Relaxed structures from a DFT study of Rh on Mg's site in MgAl2O4 (Fd-3m)

They can include metastable forms and reference structures, such as a clean host or a free molecule. Learned potentials proposed many of the starting structures, and made any amorphous part.

A periodic cell (Al52Mg25O104Rh, charge +3), relaxed in r2SCAN:
182
Lattice="12.1271 4.0424 0 4.0424 0 12.1271 0 -12.1271 4.0424" pbc="T T T"
Mg 9.111 1.009 1.003
O 10.02 -2.162 1.929
O 1.905 -2.131 1.898
O 4.154 0.11 1.902
O 12.243 0.077 1.903
Al 2.035 -4.075 2.027
Al 8.101 -2.035 2.034
Al 6.109 -0.019 2.03
Al 12.138 1.919 2.01
O 3.928 -4.157 2.13
O 6.186 -1.915 2.13
O 8.008 -0.116 2.132
O 10.262 2.173 2.105
Mg 7.046 -5.051 3.028
Mg 3.044 -1.027 3.045
Mg 11.11 -1.014 3.033
O 6.159 -8.206 3.937
O 3.926 -5.955 3.937
O 2.129 -4.14 3.927
O 7.992 -1.913 3.936
O 6.189 -0.106 3.924
O 12.045 2.172 3.889
Al 8.055 -8.09 4.033
Al 2.034 -6.035 4.041
O 12.062 -5.996 3.978
O 10.259 -4.195 3.961
Al 4.051 -4.038 4.045
Al 6.074 -2.025 4.046
Al 8.105 0.001 4.038
Al 10.116 2.026 4.04
Al 10.006 -6.07 4.054
Al 12.136 -3.944 4.056
O 1.899 0.117 4.148
O 10.023 0.132 4.141
O 8.225 1.925 4.131
O 4.148 -10.233 4.162
O 1.903 -7.985 4.168
O 10.008 -7.963 4.164
O 8.164 -6.174 4.159
O 5.954 -3.931 4.156
O 4.16 -2.129 4.151
O 12.242 -2.105 4.164
Rh 1.011 -11.119 5.047
Mg 5.053 0.999 5.039
Mg 5.045 -7.075 5.052
Mg 9.097 -3.038 5.061
Mg 13.142 1.018 5.056
O 5.985 -10.228 5.949
O 10.003 -6.179 5.95
O 8.213 0.125 5.937
O 10.017 1.933 5.936
O 8.168 -7.969 5.951
O 1.907 -6.145 5.957
O 4.15 -3.927 5.952
O 12.243 -3.939 5.953
O 5.958 -2.127 5.951
Al 4.142 -10.122 6.056
O 2.087 -10.049 6.132
O 3.889 -8.242 6.148
O 12.068 -8.153 6.13
Al 10.009 -8.075 6.057
Al 2.011 -7.987 6.061
Al 8.049 -6.05 6.079
Al 6.056 -4.035 6.067
Al 4.048 -2.026 6.059
Al 12.114 -1.986 6.083
Al 10.113 0.013 6.066
Al 14.152 4.029 6.096
O 6.156 -5.953 6.177
O 7.974 -4.153 6.182
O 2.13 -1.905 6.178
O 10.215 -1.907 6.173
O 3.926 -0.109 6.163
O 12.017 -0.094 6.179
Mg 7.093 -1.009 7.041
Mg 7.077 -9.099 7.083
Mg 3.037 -5.027 7.081
Mg 11.092 -5.03 7.102
O 3.889 -10.027 7.931
O 2.103 -8.241 7.935
O 10.258 -8.169 7.932
O 7.97 -5.958 7.978
O 6.166 -4.153 7.982
O 3.937 -1.907 7.975
O 12.012 -1.911 7.979
O 10.211 -0.104 7.978
Al 4.036 -8.092 8.076
Al 6.049 -6.067 8.08
Al 8.07 -4.036 8.097
Al 10.096 -2.007 8.095
Al 4.04 -0.015 8.057
Al 12.127 0.007 8.096
Al 14.148 2.011 8.094
Al 2.01 -10.117 8.184
Al 12.134 -8.077 8.186
O 5.93 -7.991 8.17
O 4.129 -6.196 8.177
O 12.24 -6.181 8.193
O 9.979 -3.916 8.214
O 8.177 -2.112 8.214
O 5.959 0.111 8.16
O 14.038 0.108 8.201
O 12.241 1.912 8.205
Mg 9.1 -7.071 9.095
Mg 5.048 -3.032 9.098
Mg 13.132 -3.035 9.093
Mg 9.094 1.015 9.099
O 4.136 -8.001 9.968
O 12.236 -7.972 10.028
O 5.937 -6.195 9.98
O 14.03 -6.18 10.026
O 8.175 -3.917 10.016
O 9.979 -2.115 10.018
Al 6.063 0.005 10.003
O 4.169 0.116 10.006
O 12.242 0.105 10.004
O 14.043 1.902 10.002
Al 8.098 -10.098 10.091
Al 6.061 -8.094 10.088
Al 4.032 -6.082 10.096
Al 12.11 -6.052 10.144
Al 10.099 -4.035 10.123
Al 8.083 -2.021 10.111
Al 14.147 -0.013 10.106
Al 12.135 2.015 10.104
O 6.178 -9.999 10.186
O 7.975 -8.195 10.202
O 10.214 -5.95 10.22
O 3.937 -4.167 10.215
O 12.02 -4.153 10.224
O 14.257 -1.93 10.217
O 10.219 2.125 10.223
O 6.151 -1.872 10.256
O 7.937 -0.088 10.258
Mg 3.033 -9.091 11.117
Mg 11.113 -9.102 11.146
Mg 7.071 -5.092 11.1
Mg 11.153 -1.032 11.122
Mg 15.148 3.016 11.104
O 7.977 -10.001 12.007
O 6.168 -8.208 12.004
O 14.267 -8.194 12.034
O 3.935 -5.988 12.014
O 12.015 -5.954 12.037
O 10.214 -4.15 12.027
O 7.935 -1.875 12.042
O 14.268 -0.127 12.025
O 12.032 2.138 12.022
Al 6.081 -10.101 12.084
Al 8.087 -8.085 12.118
Al 10.097 -6.065 12.137
Al 4.036 -4.089 12.111
Al 12.127 -4.051 12.143
Al 6.058 -2.129 12.13
Al 14.156 -2.043 12.131
O 6.134 -0.073 12.067
Al 8.191 0 12.136
Al 10.137 2.022 12.116
O 4.162 -10.223 12.209
O 9.993 -7.975 12.239
O 8.189 -6.18 12.237
O 5.952 -3.972 12.235
O 4.164 -2.134 12.242
O 10.035 0.104 12.241
O 14.053 -3.96 12.263
O 12.256 -2.152 12.256
Mg 5.063 -7.092 13.139
Mg 13.137 -7.079 13.149
Mg 9.094 -3.033 13.146
O 5.951 -10.228 14.044
O 8.191 -7.98 14.032
O 9.989 -6.18 14.042
Al 4.056 -10.117 14.051
Al 10.1 -8.087 14.142
Al 8.089 -6.072 14.146
O 12.257 -3.955 14.063
Al 14.153 -4.054 14.156
O 3.961 -8.241 14.304
O 12.017 -8.194 14.268
O 6.171 -5.97 14.268
O 14.303 -5.982 14.303
Mg 7.09 -9.084 15.149

A periodic cell (Al52Mg25O104Rh, charge -1, atomic moments summing to 1.9 μB), relaxed in r2SCAN:
182
Lattice="12.1271 4.0424 0 4.0424 0 12.1271 0 -12.1271 4.0424" pbc="T T T"
Mg 9.075 1.004 1.006
O 1.906 -2.124 1.902
O 9.983 -2.116 1.902
O 4.171 0.108 1.895
O 12.231 0.116 1.911
Al 2.017 -4.028 2.017
Al 8.078 -2.016 2.019
Al 6.061 0.004 2.02
Al 12.102 2.028 2.041
O 3.93 -4.149 2.126
O 6.171 -1.91 2.129
O 7.966 -0.112 2.137
O 10.166 2.097 2.155
Mg 7.071 -5.045 3.023
Mg 3.007 -0.974 3.006
Mg 11.105 -1.002 3.03
O 6.173 -8.191 3.927
O 3.932 -5.943 3.928
O 11.937 -5.867 3.859
O 2.129 -4.146 3.926
O 10.182 -4.119 3.913
O 7.963 -1.912 3.934
O 6.166 -0.111 3.935
Al 8.08 -8.08 4.036
Al 2.019 -6.058 4.037
Al 10.098 -6.054 4.036
Al 4.035 -4.032 4.033
Al 12.119 -4.032 4.032
Al 6.052 -2.016 4.035
O 11.988 2.098 3.975
O 4.184 -10.218 4.142
O 1.912 -7.949 4.148
O 8.178 -6.17 4.143
O 5.944 -3.926 4.143
O 4.138 -2.119 4.14
O 12.236 -2.115 4.145
Al 8.074 -0.006 4.051
Al 10.084 2.011 4.06
O 9.971 -7.974 4.158
O 1.9 0.108 4.173
O 9.979 0.098 4.165
O 8.171 1.897 4.171
Rh 1.02 -11.245 5.04
Mg 5.055 -7.065 5.041
Mg 9.089 -3.023 5.055
Mg 5.058 1.009 5.064
Mg 13.142 1.004 5.06
O 1.917 -6.158 5.95
O 4.145 -3.927 5.946
O 12.241 -3.908 5.947
O 5.945 -2.131 5.946
O 5.963 -10.215 5.953
O 8.163 -7.976 5.953
O 9.957 -6.175 5.953
O 8.185 0.1 5.964
O 9.979 1.896 5.975
Al 4.044 -10.098 6.064
Al 2.029 -8.076 6.068
Al 10.057 -8.093 6.095
Al 8.072 -6.061 6.053
Al 6.058 -4.04 6.057
Al 4.034 -2.016 6.055
Al 12.134 -2.019 6.057
Al 10.103 -0.007 6.068
O 3.963 -8.163 6.187
O 6.165 -5.946 6.167
O 7.965 -4.151 6.16
O 2.128 -1.912 6.176
O 10.223 -1.911 6.167
O 3.93 -0.111 6.173
O 12.021 -0.111 6.175
O 2.203 -9.91 6.251
O 11.863 -8.258 6.322
Mg 11.166 -5.107 7.022
Mg 7.064 -9.097 7.09
Mg 3.035 -5.051 7.076
Mg 7.079 -1.032 7.075
O 3.961 -9.982 8.002
O 2.147 -8.162 8.006
O 10.143 -8.221 8.041
O 7.965 -5.954 7.966
O 6.175 -4.15 7.962
O 3.932 -1.913 7.966
O 12.03 -1.908 7.971
O 10.229 -0.12 7.969
Al 2.024 -10.098 8.09
Al 4.046 -8.076 8.091
Al 12.09 -8.093 8.127
Al 6.062 -6.054 8.084
Al 8.102 -4.055 8.065
Al 10.125 -2.044 8.068
Al 4.041 0.002 8.081
Al 12.132 0 8.081
Al 14.152 2.028 8.087
O 5.96 -7.96 8.207
O 4.158 -6.156 8.204
O 12.233 -6.176 8.229
O 10.024 -3.963 8.165
O 8.22 -2.158 8.166
O 5.957 0.108 8.166
O 14.044 0.118 8.197
O 12.239 1.914 8.194
Mg 9.068 -7.056 9.116
Mg 5.047 -3.042 9.078
Mg 13.135 -3.024 9.104
Mg 9.12 1.024 9.065
O 4.157 -7.956 10.008
O 12.231 -7.978 10.022
O 5.957 -6.158 10.002
O 14.041 -6.172 10.01
O 8.216 -3.955 9.97
O 10.023 -2.158 9.969
O 4.163 0.107 9.972
O 12.242 0.118 9.992
O 14.046 1.927 10.001
Al 8.074 -10.107 10.114
Al 6.062 -8.073 10.112
Al 14.146 -8.083 10.107
Al 4.042 -6.051 10.11
Al 12.131 -6.064 10.114
Al 10.119 -4.058 10.085
Al 8.11 -2.04 10.078
O 8.047 -0.143 10.14
Al 6.101 -0.014 10.054
Al 14.151 0.014 10.109
Al 12.132 2.031 10.104
O 6.168 -9.988 10.22
O 7.965 -8.19 10.229
O 10.216 -5.96 10.224
O 12.022 -4.155 10.22
O 3.931 -4.141 10.217
O 6.205 -1.954 10.16
O 14.256 -1.897 10.217
O 10.222 2.134 10.207
Mg 3.031 -9.082 11.118
Mg 11.103 -9.101 11.121
Mg 7.084 -5.039 11.115
Mg 11.115 -1.016 11.094
Mg 15.179 3.069 11.137
O 6.331 -0.191 11.855
O 7.97 -9.992 12.016
O 6.166 -8.186 12.018
O 14.257 -8.195 12.015
O 12.012 -5.952 12.02
O 3.928 -5.936 12.016
O 10.217 -4.158 12.011
O 8.026 -1.954 11.981
O 14.254 -0.099 12.016
O 12.014 2.135 12.011
Al 6.056 -10.099 12.123
Al 8.072 -8.086 12.139
Al 10.102 -6.064 12.129
Al 4.04 -4.026 12.128
Al 12.122 -4.037 12.124
Al 6.089 -2.023 12.098
Al 14.143 -2.01 12.125
Al 8.132 -0.013 12.086
O 4.148 -10.214 12.225
O 9.985 -7.976 12.243
O 8.189 -6.173 12.241
O 5.955 -3.928 12.232
O 14.029 -3.917 12.227
O 4.157 -2.123 12.239
O 12.229 -2.122 12.23
O 10.022 0.109 12.228
Mg 5.053 -7.056 13.131
Mg 13.131 -7.077 13.129
Mg 9.108 -3.042 13.139
O 5.958 -10.22 14.005
O 9.987 -6.174 14.039
O 12.224 -3.921 14.027
Al 4.038 -10.099 14.144
O 8.176 -7.983 14.052
Al 14.142 -4.034 14.14
O 3.918 -8.162 14.225
Al 10.094 -8.088 14.151
Al 8.075 -6.066 14.152
O 14.23 -5.94 14.228
O 12.01 -8.19 14.251
O 6.17 -5.939 14.252
Mg 7.034 -9.137 15.194
Al 10.111 -10.102 16.167

A periodic cell (Al52Mg25O104Rh, charge -3), relaxed in r2SCAN:
182
Lattice="12.1271 4.0424 0 4.0424 0 12.1271 0 -12.1271 4.0424" pbc="T T T"
Mg 9.077 1.041 0.986
O 1.904 -2.132 1.892
O 10.015 -2.148 1.92
O 4.161 0.099 1.915
O 12.231 0.126 1.903
Al 2.019 -4.014 1.991
Al 8.101 -2.026 2.014
Al 6.055 -0.006 2.003
Al 12.112 2.061 2.004
O 3.935 -4.134 2.093
O 6.191 -1.913 2.124
O 7.983 -0.118 2.119
O 10.17 2.08 2.168
Mg 7.073 -5.067 2.999
Mg 2.982 -0.974 2.986
Mg 11.132 -1.007 3.033
O 6.105 -8.21 3.927
O 3.973 -5.872 3.904
O 10.254 -4.249 3.946
O 2.147 -4.092 3.903
O 8.004 -1.921 3.929
O 6.191 -0.117 3.922
O 12.001 2.114 3.95
Al 10.043 -6.167 4.021
Al 4.064 -4.01 3.994
Al 6.081 -2.017 4.024
Al 8.098 -0.005 4.032
Al 10.104 2.016 4.041
Al 7.977 -8.126 4.088
O 8.126 -6.205 4.142
Al 2.042 -5.963 4.071
O 5.972 -3.913 4.118
O 4.156 -2.109 4.106
O 4.15 -10.232 4.157
O 9.761 -8.166 4.233
O 2.091 -7.742 4.227
Al 12.275 -4.134 4.181
O 12.26 -2.091 4.168
O 1.904 0.112 4.158
O 9.998 0.104 4.159
O 8.179 1.9 4.155
Rh 0.803 -10.356 4.846
Mg 5.009 -7.053 5.034
Mg 9.159 -3.067 5.04
Mg 13.135 1.022 5.04
Mg 5.072 0.995 5.051
O 4.165 -3.914 5.909
O 5.96 -2.129 5.916
O 8.194 0.112 5.939
O 5.943 -10.236 5.958
O 8.065 -7.984 6.004
O 9.884 -6.239 5.953
O 1.958 -6.013 5.99
Al 6.069 -4.032 6.043
Al 4.029 -2.031 6.012
O 9.98 1.915 5.952
Al 14.129 4.032 6.04
Al 4.04 -10.101 6.075
Al 10.06 -8.125 6.07
Al 2.058 -8.018 6.1
Al 8.041 -6.093 6.058
O 7.969 -4.152 6.146
O 12.317 -3.702 6.125
Al 12.177 -1.921 6.081
O 3.926 -0.132 6.12
Al 10.094 0.013 6.071
O 3.988 -8.151 6.232
O 11.931 -8.248 6.208
O 6.14 -5.93 6.167
O 2.12 -1.917 6.152
O 10.227 -1.876 6.166
O 12.005 -0.047 6.188
O 2.229 -9.904 6.281
Mg 11.29 -5.188 6.807
Mg 7.125 -1.061 7.034
Mg 7.014 -9.117 7.114
Mg 3.076 -4.972 7.115
O 3.931 -1.963 7.888
O 3.972 -9.981 8.02
O 10.169 -8.217 8.001
O 2.177 -8.147 8.041
Al 12.111 -8.076 8.035
O 7.942 -5.943 7.972
O 6.171 -4.127 7.959
Al 8.128 -4.056 8.049
O 12.022 -1.822 8.018
O 10.202 -0.087 7.975
Al 4.091 -0.049 7.993
Al 2.026 -10.09 8.096
Al 4.053 -8.069 8.114
Al 6.052 -6.032 8.091
O 10.052 -3.974 8.13
Al 10.138 -2.046 8.059
Al 12.111 0.046 8.106
O 6.01 0.09 8.065
Al 14.156 2.042 8.101
O 5.952 -7.942 8.227
O 12.237 -6.17 8.217
O 4.16 -6.134 8.223
O 8.237 -2.162 8.167
O 14.036 0.152 8.22
O 12.229 1.943 8.206
Mg 9.079 -7.058 9.075
Mg 5.036 -3.007 9.087
Mg 13.124 -3.007 9.083
Mg 9.062 1.023 9.08
O 4.246 -0.094 9.771
O 12.222 -7.982 9.99
O 4.157 -7.948 10.026
O 14.035 -6.181 10.006
O 5.953 -6.142 10.01
O 8.234 -3.959 9.962
O 10.027 -2.161 9.97
O 12.233 0.147 10.013
O 14.05 1.974 10.028
Al 8.079 -10.093 10.092
Al 6.062 -8.057 10.118
Al 12.119 -6.073 10.088
Al 4.037 -6.043 10.122
Al 10.133 -4.067 10.055
Al 8.112 -2.043 10.09
Al 6.085 -0.053 10.061
Al 14.147 0.054 10.124
Al 12.123 2.051 10.124
O 6.175 -9.974 10.186
O 7.966 -8.175 10.214
O 10.208 -5.964 10.207
O 12.029 -4.156 10.214
O 3.923 -4.136 10.22
O 6.233 -1.978 10.163
O 14.251 -1.881 10.22
O 8.012 -0.149 10.169
O 10.182 2.123 10.198
Mg 3.023 -9.096 11.117
Mg 11.096 -9.09 11.107
Mg 7.083 -5.021 11.112
Mg 11.106 -1.006 11.1
Mg 15.252 3.285 11.214
O 6.213 -0.18 11.928
O 7.974 -9.985 11.981
O 6.155 -8.195 12.008
O 14.26 -8.211 11.976
O 11.995 -5.968 11.999
O 3.933 -5.942 12.032
O 10.223 -4.158 12.001
O 8.009 -1.951 11.993
O 14.249 -0.104 12.023
O 11.919 2.088 12.016
Al 6.067 -10.139 12.085
Al 8.052 -8.089 12.148
Al 10.088 -6.067 12.116
Al 4.036 -4.008 12.13
Al 12.135 -4.05 12.123
Al 6.056 -1.993 12.103
Al 14.15 -2.016 12.126
Al 8.036 -0.014 12.117
Al 10.048 1.994 12.107
O 4.153 -10.256 12.173
O 9.966 -7.981 12.235
O 8.177 -6.172 12.23
O 5.945 -3.919 12.217
O 14.042 -3.907 12.218
O 4.137 -2.124 12.219
O 12.237 -2.12 12.228
O 9.974 0.084 12.229
Mg 13.089 -7.131 13.097
Mg 9.117 -3.031 13.123
Mg 5.044 -7.095 13.178
O 5.965 -10.292 13.926
O 9.97 -6.187 14.025
O 12.224 -3.915 14.028
Al 4.033 -10.211 14.089
O 8.125 -7.999 14.058
Al 8.056 -6.076 14.146
O 14.119 -5.91 14.112
Al 10.039 -8.108 14.15
O 6.163 -5.91 14.247
Al 14.174 -4.083 14.161
O 3.961 -8.289 14.282
O 11.952 -8.2 14.261
Mg 6.806 -9.23 15.327
O 15.644 -6.847 15.643

A periodic cell (Al52Mg25O104Rh, charge -2, atomic moments summing to 1 μB), relaxed in r2SCAN with forces of up to 0.10 eV/Å left:
182
Lattice="12.1271 4.0424 0 4.0424 0 12.1271 0 -12.1271 4.0424" pbc="T T T"
Mg 9.088 1.042 1
O 10.027 -2.15 1.937
O 1.916 -2.123 1.908
O 4.169 0.121 1.926
O 12.24 0.135 1.916
Al 2.023 -4.011 2.008
Al 8.107 -2.017 2.03
Al 6.068 0.001 2.016
Al 12.126 2.074 2.011
O 3.939 -4.141 2.11
O 6.195 -1.908 2.132
O 7.993 -0.11 2.132
O 10.183 2.103 2.168
Mg 7.069 -5.054 3.008
Mg 3 -0.966 3.002
Mg 11.136 -0.993 3.039
O 11.659 -6.738 3.574
O 6.122 -8.203 3.937
O 3.962 -5.899 3.924
O 2.144 -4.113 3.921
O 8.008 -1.916 3.942
O 6.2 -0.11 3.932
O 12.014 2.137 3.948
Al 10.028 -6.167 4.008
O 10.282 -4.248 3.965
Al 4.06 -4.014 4.013
Al 6.082 -2.013 4.032
Al 8.107 0.003 4.044
Al 10.115 2.03 4.049
Al 7.994 -8.117 4.086
Al 2.049 -5.995 4.065
O 5.969 -3.914 4.132
O 4.159 -2.11 4.118
O 4.161 -10.211 4.169
O 9.792 -8.118 4.214
O 2.034 -7.826 4.228
O 8.133 -6.188 4.15
Al 12.222 -4.064 4.151
O 12.26 -2.105 4.169
O 1.914 0.133 4.16
O 10.01 0.114 4.167
O 8.194 1.909 4.166
Rh 0.867 -10.335 4.914
Mg 5.045 -7.042 5.05
Mg 9.155 -3.059 5.045
Mg 13.141 1.031 5.044
Mg 5.084 1.007 5.059
O 9.92 -6.212 5.944
O 4.168 -3.916 5.924
O 5.965 -2.123 5.927
O 5.959 -10.22 5.969
O 8.098 -7.97 6.002
O 1.961 -6.052 5.99
Al 4.037 -2.025 6.023
O 8.209 0.116 5.951
O 9.995 1.92 5.962
Al 14.138 4.039 6.047
Al 4.068 -10.083 6.09
Al 10.074 -8.106 6.074
Al 2.087 -7.975 6.138
Al 8.059 -6.074 6.069
Al 6.076 -4.025 6.055
O 12.314 -3.756 6.083
Al 12.169 -1.94 6.091
O 3.935 -0.122 6.128
Al 10.112 0.016 6.075
O 11.946 -8.22 6.196
O 3.997 -8.132 6.236
O 6.158 -5.922 6.182
O 7.982 -4.143 6.16
O 2.129 -1.909 6.16
O 10.239 -1.885 6.169
O 12.025 -0.06 6.191
O 2.249 -9.884 6.296
Mg 11.224 -5.13 6.914
Mg 7.123 -1.046 7.048
Mg 7.042 -9.103 7.121
Mg 3.078 -4.979 7.12
O 3.943 -1.948 7.905
O 3.981 -9.963 8.03
O 10.184 -8.196 8.002
Al 12.122 -8.057 8.04
O 7.966 -5.933 7.982
O 6.187 -4.121 7.97
O 12.039 -1.841 8.009
O 10.222 -0.092 7.979
Al 4.091 -0.04 8.001
Al 2.039 -10.073 8.118
O 2.184 -8.129 8.051
Al 4.073 -8.056 8.129
Al 6.07 -6.027 8.103
Al 8.127 -4.042 8.068
Al 10.144 -2.03 8.074
Al 12.132 0.042 8.113
O 6.01 0.102 8.098
Al 14.167 2.05 8.107
O 5.969 -7.936 8.233
O 4.173 -6.129 8.232
O 12.249 -6.149 8.221
O 10.054 -3.959 8.15
O 8.244 -2.145 8.179
O 14.049 0.154 8.228
O 12.244 1.943 8.212
Mg 9.089 -7.052 9.094
Mg 5.047 -3.006 9.095
Mg 13.136 -2.992 9.115
Mg 9.087 1.021 9.085
O 4.224 -0.043 9.795
O 12.23 -7.969 9.993
O 4.17 -7.939 10.033
O 14.044 -6.167 10.013
O 5.967 -6.138 10.021
O 8.237 -3.943 9.979
O 10.034 -2.144 9.983
O 12.249 0.146 10.021
O 14.065 1.976 10.035
Al 8.091 -10.091 10.106
Al 6.075 -8.054 10.128
Al 12.128 -6.063 10.101
Al 4.052 -6.033 10.136
Al 10.137 -4.05 10.078
Al 8.116 -2.029 10.103
Al 6.086 -0.035 10.077
Al 14.165 0.06 10.14
Al 12.138 2.053 10.13
O 6.187 -9.972 10.202
O 7.979 -8.172 10.227
O 10.217 -5.95 10.221
O 3.942 -4.129 10.233
O 12.038 -4.145 10.23
O 6.23 -1.956 10.176
O 14.268 -1.877 10.236
O 8.014 -0.131 10.185
O 10.198 2.129 10.209
Mg 3.033 -9.082 11.118
Mg 11.112 -9.084 11.116
Mg 7.092 -5.017 11.125
Mg 11.121 -0.999 11.12
Mg 15.263 3.278 11.221
O 6.213 -0.16 11.943
O 7.984 -9.985 12.001
O 6.165 -8.191 12.024
O 14.266 -8.199 11.982
O 12.002 -5.955 12.009
O 3.945 -5.939 12.049
O 10.228 -4.15 12.017
O 8.008 -1.929 12.007
O 14.263 -0.097 12.042
O 11.944 2.103 12.027
Al 6.075 -10.124 12.103
Al 8.068 -8.084 12.147
Al 10.097 -6.06 12.128
Al 4.047 -4.005 12.141
Al 12.142 -4.041 12.136
Al 6.064 -1.983 12.118
Al 14.163 -2.006 12.14
Al 8.044 0.004 12.129
Al 10.07 2.002 12.119
O 4.159 -10.239 12.179
O 9.978 -7.973 12.243
O 8.185 -6.17 12.244
O 5.956 -3.911 12.235
O 14.057 -3.905 12.238
O 4.149 -2.115 12.231
O 12.251 -2.118 12.248
O 9.984 0.098 12.242
Mg 13.093 -7.123 13.097
Mg 9.114 -3.023 13.136
Mg 5.045 -7.098 13.183
O 5.953 -10.266 13.965
O 9.976 -6.18 14.037
O 12.241 -3.912 14.047
Al 4.015 -10.216 14.072
O 8.145 -7.993 14.06
O 14.139 -5.92 14.133
Al 10.063 -8.099 14.156
Al 8.067 -6.067 14.155
Al 14.172 -4.079 14.163
O 3.976 -8.294 14.326
O 11.969 -8.193 14.266
O 6.166 -5.924 14.262
Mg 6.933 -9.172 15.245

A periodic cell (Al52Mg25O104Rh, atomic moments summing to 2.8 μB), relaxed in r2SCAN:
182
Lattice="12.1271 4.0424 0 4.0424 0 12.1271 0 -12.1271 4.0424" pbc="T T T"
Mg 9.085 1.006 1.007
O 1.909 -2.133 1.908
O 9.988 -2.121 1.906
O 4.155 0.115 1.907
O 12.236 0.101 1.91
Al 2.023 -4.043 2.022
Al 8.079 -2.016 2.019
Al 6.064 0.001 2.023
Al 12.116 1.995 2.031
O 3.933 -4.151 2.13
O 6.169 -1.908 2.13
O 7.97 -0.109 2.133
O 10.193 2.112 2.142
Mg 7.07 -5.046 3.026
Mg 3.025 -1.002 3.025
Mg 11.106 -1.008 3.032
O 6.173 -8.194 3.931
O 3.933 -5.949 3.932
O 11.951 -5.886 3.866
O 2.131 -4.151 3.93
O 10.195 -4.129 3.92
O 7.968 -1.909 3.932
O 6.17 -0.108 3.933
Al 8.082 -8.084 4.038
Al 2.024 -6.059 4.04
Al 10.077 -6.05 4.029
Al 4.041 -4.038 4.04
Al 12.117 -4.012 4.031
Al 6.059 -2.017 4.04
Al 8.08 -0.001 4.046
O 12.005 2.112 3.953
O 8.182 -6.171 4.149
O 5.951 -3.929 4.15
O 4.148 -2.127 4.15
Al 10.095 2.014 4.052
O 4.157 -10.216 4.154
O 1.91 -7.968 4.155
O 9.991 -7.969 4.153
O 12.238 -2.117 4.151
O 1.908 0.114 4.157
O 9.989 0.105 4.159
O 8.187 1.908 4.161
Mg 5.061 -7.064 5.048
Rh 1.013 -11.117 5.054
Mg 9.088 -3.021 5.055
Mg 5.06 1.009 5.064
Mg 13.142 1.005 5.059
O 9.991 -6.174 5.948
O 12.241 -3.926 5.95
O 5.964 -10.213 5.953
O 8.183 -7.973 5.952
O 1.914 -6.16 5.953
O 4.151 -3.929 5.952
O 5.951 -2.129 5.951
O 8.191 0.108 5.958
O 9.99 1.907 5.962
Al 4.071 -10.093 6.073
Al 2.033 -8.054 6.074
Al 10.077 -8.094 6.073
Al 8.082 -6.059 6.062
Al 6.063 -4.039 6.061
Al 4.04 -2.019 6.061
Al 12.127 -2.016 6.065
Al 2.022 -0.001 6.066
Al 10.104 -0.001 6.067
O 2.198 -9.926 6.241
O 11.949 -8.26 6.241
O 3.955 -8.17 6.185
O 6.175 -5.947 6.172
O 7.975 -4.15 6.168
O 2.13 -1.91 6.175
O 10.218 -1.91 6.172
O 3.931 -0.109 6.174
O 12.018 -0.109 6.176
Mg 7.073 -9.093 7.084
Mg 11.126 -5.061 7.063
Mg 3.036 -5.047 7.078
Mg 7.077 -1.017 7.074
O 3.954 -9.983 7.996
O 2.143 -8.171 7.996
O 10.192 -8.205 7.995
O 7.976 -5.952 7.971
O 6.177 -4.149 7.97
O 3.932 -1.91 7.973
O 12.021 -1.908 7.974
O 10.219 -0.111 7.974
Al 2.032 -10.093 8.114
Al 4.052 -8.072 8.094
Al 12.115 -8.094 8.113
Al 6.067 -6.057 8.085
Al 8.091 -4.044 8.077
Al 10.112 -2.025 8.08
Al 4.041 0 8.082
Al 12.129 0.003 8.085
Al 14.149 2.025 8.086
O 5.961 -7.965 8.202
O 4.159 -6.162 8.2
O 12.24 -6.176 8.199
O 10.004 -3.938 8.186
O 8.203 -2.137 8.185
O 5.954 0.112 8.184
O 14.041 0.115 8.196
O 12.238 1.915 8.195
Mg 9.086 -7.069 9.102
Mg 5.05 -3.037 9.086
Mg 13.135 -3.022 9.103
Mg 9.103 1.016 9.087
O 4.157 -7.964 10.003
O 12.235 -7.975 10.007
O 5.957 -6.166 9.999
O 14.038 -6.172 10.008
O 8.202 -3.94 9.986
O 10.006 -2.138 9.988
O 4.154 0.115 9.991
O 12.239 0.115 9.995
O 14.041 1.918 9.998
Al 8.081 -10.105 10.111
Al 6.066 -8.078 10.11
Al 4.043 -6.056 10.107
Al 12.125 -6.062 10.109
Al 10.11 -4.047 10.099
Al 8.096 -2.03 10.094
Al 6.075 -0.009 10.076
Al 14.15 0.008 10.107
Al 12.129 2.026 10.105
O 6.173 -9.991 10.221
O 7.974 -8.192 10.222
O 10.216 -5.956 10.216
O 12.018 -4.153 10.214
O 3.933 -4.146 10.217
O 6.186 -1.931 10.193
O 14.258 -1.902 10.216
O 7.997 -0.121 10.193
O 10.217 2.133 10.215
Mg 3.031 -9.083 11.116
Mg 11.111 -9.098 11.119
Mg 7.082 -5.051 11.114
Mg 11.116 -1.01 11.108
Mg 15.166 3.041 11.123
O 6.242 -0.176 11.948
O 7.973 -9.994 12.02
O 6.173 -8.191 12.02
O 14.258 -8.194 12.017
O 12.013 -5.951 12.016
O 3.929 -5.947 12.015
O 10.215 -4.154 12.013
O 7.996 -1.931 12.003
O 14.256 -0.104 12.017
O 12.017 2.135 12.014
Al 6.064 -10.101 12.127
Al 8.083 -8.084 12.131
Al 10.104 -6.063 12.127
Al 4.039 -4.042 12.125
Al 12.122 -4.039 12.123
Al 6.075 -2.048 12.115
Al 14.144 -2.014 12.124
Al 8.114 -0.009 12.114
O 4.152 -10.213 12.226
O 9.994 -7.975 12.239
O 8.193 -6.173 12.239
O 5.954 -3.941 12.236
O 14.031 -3.923 12.229
O 4.155 -2.133 12.239
O 12.232 -2.125 12.233
O 10.007 0.113 12.236
Mg 5.056 -7.061 13.13
Mg 13.129 -7.076 13.129
Mg 9.102 -3.038 13.14
O 5.95 -10.217 14.035
O 8.191 -7.975 14.042
O 9.994 -6.173 14.039
O 12.228 -3.925 14.031
Al 4.031 -10.093 14.12
Al 10.102 -8.084 14.149
Al 8.084 -6.063 14.15
Al 14.138 -4.03 14.138
O 3.921 -8.17 14.237
O 14.237 -5.94 14.235
O 12.015 -8.192 14.257
O 6.174 -5.95 14.258
Mg 7.067 -9.1 15.166
Al 10.109 -10.102 16.167
